{"formula": "ordered Mg0.2Cd0.8Se", "sg": "Cm, no. 8", "case": "(0 1 0) surface, 6.4 Å thick film", "xc": "HSE12s", "computed direct gap Eg,dir [eV]": 2.596}
{"formula": "Al2SrTe4", "case": "(100) thin film, film thickness ~12 Å, plane indexed on the ordered lattice, Se replacing the outermost Te atoms", "xc": "HSE06", "computed direct gap Eg,dir [eV]": 2.681}
{"formula": "GeSbTe", "sg": "Pnna", "xc": "HSE06+D3(BJ)", "computed direct gap Eg,dir [eV]": 1.245, "reciprocal of the direction-averaged inverse hole effective mass [mₑ]": 0.658}
{"formula": "InScSe2", "sg": "R3m, no. 160", "case": "(11-20) surface, 5.7 Å thick film", "xc": "HISS+SOC", "computed direct gap Eg,dir [eV]": 1.925}
{"formula": "Al2Ga2NP3", "sg": "P3m1, no. 156", "xc": "HSE12", "computed direct gap Eg,dir [eV]": 1.161, "reciprocal of the direction-averaged inverse hole effective mass [mₑ]": 0.336}
{"formula": "Sr2GeO4", "sg": "P21/m", "case": "(100) surface, 10.8 Å film", "xc": "HSE06", "computed direct gap Eg,dir [eV]": 4.637}
{"formula": "SrO3", "sg": "Aea2", "case": "(100) surface, 17.6 Å film", "xc": "HSE06", "computed direct gap Eg,dir [eV]": 4.442}
{"formula": "CuYSi", "sg": "P63/mmc, no. 194", "case": "(11-20) surface, 4.1 Å thick film", "xc": "HSE06", "computed direct gap Eg,dir [eV]": 0.744}
{"formula": "InYSe3", "sg": "R3m, no. 160", "case": "free-standing 2D crystal, 1-layer", "xc": "HSE06+D3(BJ)", "computed direct gap Eg,dir [eV]": 1.170}
{"formula": "AgIBr2", "sg": "C2/m, no. 12", "xc": "sX-LDA", "computed direct gap Eg,dir [eV]": 1.078}
{"formula": "strontium telluride (SrTe)", "sg": "P63/mmc, no. 194", "case": "(10-10) surface, 8.0 Å thick film", "measured": "bulk SrTe (Fm-3m): smallest direct gap 3.6 eV (optical spectroscopy)", "xc": "HSE06", "computed direct gap Eg,dir [eV]": 2.850}
{"formula": "ZnCaP", "sg": "C2/m, no. 12", "xc": "HSEsol", "computed direct gap Eg,dir [eV]": 1.198}
{"formula": "AlPSiS", "sg": "P3m1", "case": "sheet, 2 layers", "xc": "PBEsol+D3(BJ)", "computed direct gap Eg,dir [eV]": 1.485}
{"formula": "TlLu2F7", "sg": "Cmmm, no. 65", "case": "(1 0 0) surface, 6.9 Å thick film", "xc": "HISS", "computed direct gap Eg,dir [eV]": 7.402}
{"formula": "Al4CO4", "sg": "Cmc21", "xc": "HSE06@PBE", "computed direct gap Eg,dir [eV]": 5.292}
{"formula": "Ge5S2Se2Te", "sg": "R3m", "case": "(11-20) surface, 5.9 Å film", "xc": "HSE06", "computed direct gap Eg,dir [eV]": 1.401}